DFT results

With r2SCAN+U, we obtain for Li$_6$NiCl$_8$ (Fm-3m) a volume of 17.7 Å³/atom.
Calculations on Tb$_2$PdTl (Fm-3m) with DFT-PBE yield an energy of formation of -0.54 eV/atom.
Calculations on Sr$_2$CrOsO$_6$ (R32) with r2SCAN+U yield a volume of 12.0 Å³/atom.
With DFT-r2SCAN, we obtain for Mn$_3$AlH (P4mm) an energy of formation of -0.20 eV/atom.
Calculations on Cs$_2$SnI$_6$ double perovskite (gap: HSE06, wavelength: 589, thickness: 500) with r2SCAN+rVV10 yield a calculated Kane energy of the transition across the least direct gap of 0.00 eV.
With a Pourbaix diagram (r2SCAN, with tabulated energies of ions and oxides), we obtain for HgMo$_6$S$_8$ (R-3) a share of its atoms other than O and H that dissolve or leave as gas at pH 0 and 0 V of 13 %, a volume of the solids with oxygen that it turns into at pH 0 and 0 V, over its own of 0.0 and a driving force to decompose in water at pH 0 and 0 V of 0.24 eV per atom.
Calculations on Li3Mn2P2F (Imm2) with DFT-r2SCAN yield a net moment of 0.00 μB/atom.
Calculations on NaCl-type LiBr with r2SCAN+U+rVV10 yield a density of 3.59 g/cm³. In experiments on LiBr (Fm-3m), the density is 3.46 g/cm³ (rock-salt).
Calculations on LaRu2B6 (Immm) with DFT-PBE yield an energy of formation of -0.42 eV/atom.
Calculations on InSbSe$_3$ (Pnma) with DD-RSH-CAM with spin-orbit coupling yield a calculated band gap of 1.65 eV. When InSbSe3 (Pnma) is measured, the band gap is 0.92 eV (optical measurement).
Calculations on Rb$_{34}$Sr$_7$S$_{24}$ (P1) with DFT-r2SCAN yield a volume of 37.2 Å³/atom.
With DFT-r2SCAN, we obtain for Cs$_4$Pb$_3$P$_4$S$_{15}$ (P1) an energy of formation of -0.82 eV/atom.
With DFT-PBEsol, we obtain for Li$_4$GeO$_4$ (Cmcm) a volume of 9.6 Å³/atom. Experimentally, it has a volume of 9.60 Å³/atom (diffraction).
With DFT-r2SCAN, we obtain for GdPt$_6$Tl (Fm-3m) a volume of 17.1 Å³/atom.
Calculations on Tb6Ni7Ga5 (Cm) with DFT-PBE yield a shear modulus of 25 GPa and a Young's modulus of 69 GPa.
Calculations on Hg$_2$FeWO$_6$ (P-1) with r2SCAN+U yield an energy of formation of -1.41 eV/atom.